Calculated properties

K$_{4}$ZnAsP [R3m, rhombohedral] | PET-OMAD-S (machine-learned potential) | modulus of rigidity (Hill average) 7.33 GPa | isotropic Young's modulus in the Voigt–Reuss–Hill (VRH) scheme 19.20 GPa | highest Γ-point phonon frequency of the simulation cell 395.4 cm^-1 | K$_{4}$ZnP$_{2}$–K$_{4}$ZnAs$_{2}$ mixing energy (R$\bar{3}$m endmembers as reference) 0.849 meV per atom | isotropic Poisson ratio (VRH) 0.309 | longitudinal wave speed c$_{L}$ in a polycrystal 3.423 km/s
perovskite potassium magnesium trifluoride [Pm$\bar{3}$m, cubic] | GGA-PBEsol | modulus of rigidity (Hill average) 47.95 GPa | isotropic Young's modulus in the Voigt–Reuss–Hill (VRH) scheme 118.5 GPa | single-crystal elastic constant C11 142.1 GPa | single-crystal elastic constant C12 41.04 GPa | single-crystal elastic constant C44 46.30 GPa | isotropic Poisson ratio (VRH) 0.236; vs observed: shear modulus 48.9 GPa (298 K, ultrasonic pulse superposition), C11 138.5 GPa (298 K, ultrasonic pulse superposition), C12 44.1 GPa (298 K, ultrasonic pulse superposition), C44 49.83 GPa, Poisson's ratio 0.234 (cubic perovskite, 298 K, Hill average of single-crystal elastic constants, ultrasonic pulse)
ordered Sn$_{0.5}$Ge$_{0.5}$ [Pmma, orthorhombic] | GGA-PBEsol | modulus of rigidity (Hill average) 27.45 GPa | isotropic Young's modulus in the Voigt–Reuss–Hill (VRH) scheme 70.05 GPa | isotropic Poisson ratio (VRH) 0.276 | empirically estimated Vickers hardness 4.145 GPa | longitudinal wave speed c$_{L}$ in a polycrystal 3.992 km/s | aggregate shear-wave velocity V$_{S}$ 2.220 km/s
C15 ScAl$_{2}$ | PET-OMAD-S (machine-learned potential) | modulus of rigidity (Hill average) 60.30 GPa | isotropic Young's modulus in the Voigt–Reuss–Hill (VRH) scheme 144.7 GPa | single-crystal elastic constant C11 167.9 GPa | single-crystal elastic constant C12 36.33 GPa | single-crystal elastic constant C44 56.89 GPa | isotropic Poisson ratio (VRH) 0.199